At the DFT code (PBEsol) level, Al2O3: the α-Al2O3(0001) surface with 2 Cl and 2 H added, and 1 O removed, structure fd7359 shows an E_rel (start = 0) of -0.77 eV.
According to r2SCAN meta-GGA, K₈(O₂)(PO₄)₂ [C2/m, monoclinic] has a V/N of 18 Å^3/atom.
According to r2SCAN+rVV10, Nb2Mo2O11 [Imm2] has a ΔHf of -2.5 eV/atom.
According to optB86b-vdW, the indium tin fluoride InSnF₃ [P4/nmm, tetragonal] has a crystal density of 4.97 g cm⁻³.
At the r2SCAN meta-GGA level, the calcium thorium copper silicide CaTh₂Cu₃Si₃ [P-6m2, hexagonal] shows a V/N of 20 Å^3/atom.
At the PBE0 level, the potassium aluminum molybdenum oxide KAlMo₂O₈ [P-3m1, trigonal] shows a theoretical bandgap of 6.4 eV.
At the r2SCAN meta-GGA level, Ca₂H₃Br [P-3m1, trigonal] shows a crystal density of 3.01 g cm⁻³, a formation energy with respect to competing phases of 14 meV/atom and a cohesive energy of the solid of 3.17 eV/atom.
At the r2SCAN meta-GGA level, the lithium zinc hafnium oxide Li₂ZnHfO₄ [P2/c, monoclinic] shows a crystal density of 6.75 g cm⁻³, a formation energy with respect to competing phases of 43 meV/atom and a cohesive energy of the solid of 5.41 eV/atom.
At the r2SCAN+rVV10 level, the lithium indium niobium oxide LiIn₂NbO₆ [R3, rhombohedral] shows a ΔHf of -2.3 eV/atom.
According to r2SCAN meta-GGA, the Ni-Cu compound Ni₅Cu₂ [Immm, orthorhombic] has a ΔHf of 0.1 eV/atom.
At the a Pourbaix diagram (r2SCAN, with tabulated energies of ions and oxides) level, Tb2ThAl6 [P6/mmm] (pH: 7) shows a ΔG_pbx (pH 7, 0 V) of 4.64 eV/atom, an atomic fraction lost to dissolution or gas evolution at pH 7 and 0 V (excluding O and H) of 22 % and a volume ratio of oxygen-containing solid products to the parent phase at pH 7 and 0 V of 1.7.
According to our DFT code (r2SCAN), MgZn₂CdSe₄ on Ga₃InAs₄ (ε = +0.4%) with cation-first stacking (remark: positive if it keeps its carrier in the second material) has a ΔEv of 1.34 eV and a conduction band edge offset of 0.0352 eV.
According to r2SCAN+rVV10, the lutetium actinium silicide LuAcSi [I4/mmm, tetragonal] has a magnetic moment of 0.0 μ_B/atom.
According to G0W0 with the Bethe-Salpeter equation (from r2SCAN), LaYAl2O6 [P21/m] has a theoretical optical band gap (G0W0-BSE) of 6.47 eV, a lowest G₀W₀-BSE excitation energy at Q = 0 of 6.54 eV and a theoretical excitonic binding energy entering the optical bandgap of 0.49 eV.
At the r2SCAN+rVV10 level, InAlF6 [R-3] shows a m*_DOS,e of 0.60 mₑ, a smallest principal value of the conduction-band effective mass tensor of 0.57 mₑ, a heaviest principal electron mass of 0.62 mₑ, a hole density-of-states effective mass of 13.06 mₑ, a mh* along the lightest direction of 6.20 mₑ and a mh* along the heaviest direction of 6.88 mₑ.
According to DFT (PBE), the H₃CO–Si(O)(O)–Si–CH₃ surface dimer under +2% strain has a strain and crowding energy E_strain+crowding of 0.68 eV per dimer and an electron removal energy of 3.66 eV.
At the DFT code (PBEsol) level, Si: silicon with 2 Cu and 1 Si added, structure 59c850 shows an E_rel (start = 0) of -1.41 eV.
At the r2SCAN ΔSCF with a full core hole level, the Si–S–Si dimer with NC– on the left Si atom and –F on the right shows a core-level shift (CLS) of N 1s of -1.25 eV and a right-atom Si 2p BE shift of 1.29 eV.
At the r2SCAN meta-GGA level, La3Fe2Si2P [I4/mmm] shows a crystal density of 5.49 g cm⁻³, a formation energy with respect to competing phases of 77 meV/atom, a cohesive energy of the solid of 5.01 eV/atom and an electronic DOS g(EF) of 0.85 per eV per atom.
According to VASP (HSE06 single points, Freysoldt), an isolated Ti impurity in ZrO₂ at Δμ(O) = −3 eV has a first-electron optical trap depth of 2.18 eV and an Eb of 0.000 eV.
At the r2SCAN meta-GGA level, the samarium copper arsenide SmCuAs₂ [P4/nmm, tetragonal] shows a crystal density of 7.79 g cm⁻³, a formation energy with respect to competing phases of -32 meV/atom and an electronic DOS g(EF) of 0.19 per eV per atom.
According to r2SCAN+rVV10, the sodium mercury chloride Na₂HgCl₄ [Pbam, orthorhombic] has a ΔHf of -1.6 eV/atom.
According to r2SCAN meta-GGA, Ba(OH)₂ [P-3m1, trigonal] has a magnetic moment of 0.0 μ_B/atom.
According to DFT (PBE), YZrSi2 [P21/m] has a ΔHf of -0.9 eV/atom.